First-principles data

Crystal, Space group, Case, measured, Functional, Remark, Result
FePt, "P-6m2, #187", at a pressure of 8 GPa, "FePt (CuAuI type, P4/mmm) at ambient pressure: ordered moment = 2.8 μB (for Fe, 300 K, ordered, moment parallel to c, neutron diffraction)", DFT (PBEsol), -, electronic density of states near the Fermi level (within about 0.2 eV) 0.742 states/eV per atom; average electron speed at the Fermi level 4.212 10⁵ m/s; spin polarization ratio near the Fermi energy -42.28 %; highest spin magnetic moment among all atomic sites 2.757 Bohr magnetons
ordered PbS0.125Se0.875, "Amm2, #38", -, -, rev-vdW-DF2, -, E_form -0.58 eV per atom
MoO3, -, free-standing 2D crystal, -, DFT (PBEsol), -, VBM depth below vacuum 8.49 eV
CoNiCu, "P3m1, #156", -, -, EAM (force field), -, lowest zone-centre optic mode frequency (negative when imaginary) 108.1 cm-1
H2MnO2, -, free-standing 2D crystal, -, PW91, -, highest spin magnetic moment among all atomic sites 4.609 Bohr magnetons
BaYCu2O5, P4/mmm, -0.75% biaxial strain in the (001) plane, -, DFT (PBE), doubtful, energy relative to the unstrained structure 1.598 meV per atom
Al2NP, "P-4m2, #115", -, -, r2SCAN meta-GGA, -, reciprocal of the direction-averaged inverse hole effective mass 0.486 m0; Hill shear modulus 72.12 GPa; Young's modulus E in the Hill approximation 183.2 GPa; single-crystal elastic constant C11 252.0 GPa; single-crystal elastic constant C12 67.11 GPa
Sr2NdIn, Fm-3m, -, -, r2SCAN meta-GGA, -, computed electronic band gap 0.00 eV
CuIn5Se8, "F-43m, #216", -, -, DFT-LDA, -, atomic volume 24.2 Å^3/atom
CuPt-ordered InGaP2, R3m, "+1.5% uniaxial strain along [0001], other dimensions held", "unstrained InGaP2 (CuPt-ordered, R3m): band gap = 1.8 eV (298 K, spontaneously ordered sample, approximate value)", PW91, -, computed electronic band gap 0.40 eV
Sc2Ni2N3Cl3, "P-6m2, #187", -, -, DFT-LDA, doubtful, electronic density of states near the Fermi level (within about 0.2 eV) 0.365 states/eV per atom; spin polarization ratio near the Fermi energy 8.24 %
KLaZr2O6, Amm2, -, -, PBE0, -, computed electronic band gap 5.56 eV
GaN, -, free-standing 2D crystal, -, DFT (PBE), -, VBM depth below vacuum 5.30 eV
Sn2GeTe3, "P-3m1, #164", +1% equibiaxial strain in (11-20), -, r2SCAN meta-GGA, -, atomic volume 30.9 Å^3/atom
ordered W0.5Mo0.5O3, -, free-standing 2D crystal, -, HSE06 hybrid DFT, doubtful, electron affinity χ 6.97 eV
Mg2TiSnO6, "R3, #146", -, -, DFT-LDA, -, computed electronic band gap 3.10 eV
TaMoN2, "P63/mmc, #194", +0.75% equibiaxial strain in (10-10), -, DFT (PBE), -, electronic density of states near the Fermi level (within about 0.2 eV) 0.279 states/eV per atom; energy relative to the unstrained structure 2.674 meV per atom; average in-plane stress (tensile positive) 5.587 GPa
B2NAs, "P-4m2, #115", -1% equibiaxial strain in (110), -, r2SCAN meta-GGA, doubtful: the gap is so narrow that the bands may be crossed or inverted, computed electronic band gap 0.05 eV
ordered Ta0.5Nb0.5Mo, "Pmmm, #47", -, -, DFT (PBEsol), -, a 3.196 Å; b-axis lattice constant 4.457 Å; lattice parameter c 4.578 Å; ρ 11.86 g/cm^3; mean nearest-neighbor separation 2.742 Å; minimum distance from Nb to its nearest neighbors 2.742 Å
CoBr2, -, "free-standing 2D crystal, uniaxial ε = +2.4% along the shortest lattice translation", -, PET-OMat-S (machine-learned potential), -, energy relative to the unstrained structure 2.267 meV per atom; uniaxial stress (tension positive) 0.726 N/m
Sc2Ge2Te5, "P-3m1, #164", -, -, DFT-LDA, -, computed direct band gap 0.652 eV
perovskite SrVO3, -, FM spin arrangement, -, DFT (PBEsol), doubtful, highest spin magnetic moment among all atomic sites 0.239 Bohr magnetons
SnSi7C8, P3m1, -, -, PET-OMAD-S (machine-learned potential), -, lowest zone-centre optic mode frequency (negative when imaginary) 73.40 cm-1
ordered Hf0.2Ti0.8N, "I4/m, #87", -, -, DFT (PBE), -, a 6.825 Å; lattice parameter c 4.329 Å; ρ 7.247 g/cm^3; mean nearest-neighbor separation 2.113 Å; minimum distance from N to its nearest neighbors 2.100 Å; longest center-to-vertex distance in the N coordination polyhedron 2.189 Å
rhombohedral KNbO3, -, uniaxial [11-20] strain of +1%, -, DFT (PBE), -, energy relative to the unstrained structure 0.087 meV per atom; σ_uniaxial (tensile > 0) 0.483 GPa
MoSe2, -, sheet, -, DFT (PBEsol), without LO-TO splitting, maximum zone-center phonon frequency (no LO-TO splitting) 356 cm-1
ordered NiCl1.5Br0.5, "C2/m, #12", "+3% equibiaxial strain in (001), other strain components zero", -, rev-vdW-DF2, -, magnetization M 0.67 μB per atom
RuCoNi2Si8, "P2/m, #10", -, -, DFT (PBE), -, electronic density of states near the Fermi level (within about 0.4 eV) 0.294 states/eV per atom
ZrTiO4, I-4m2, -, -, DFT-LDA, -, reciprocal of the direction-averaged inverse hole effective mass 2.546 m0
Li2PdO2, "C2/c, #15", -, -, DFT-LDA, -, electronic density of states near the Fermi level (within about 0.4 eV) 0.528 states/eV per atom
InP, -, -, bulk modulus = 71 GPa (from measured elastic constants), PBE+D3(BJ), -, bulk modulus B0 65 GPa
NiSnO2Cl2, -, "free-standing 2D crystal, uniaxial ε = +1.5% along the shortest lattice translation", -, DFT-LDA, doubtful, resulting in-plane strain in the transverse direction -0.254 %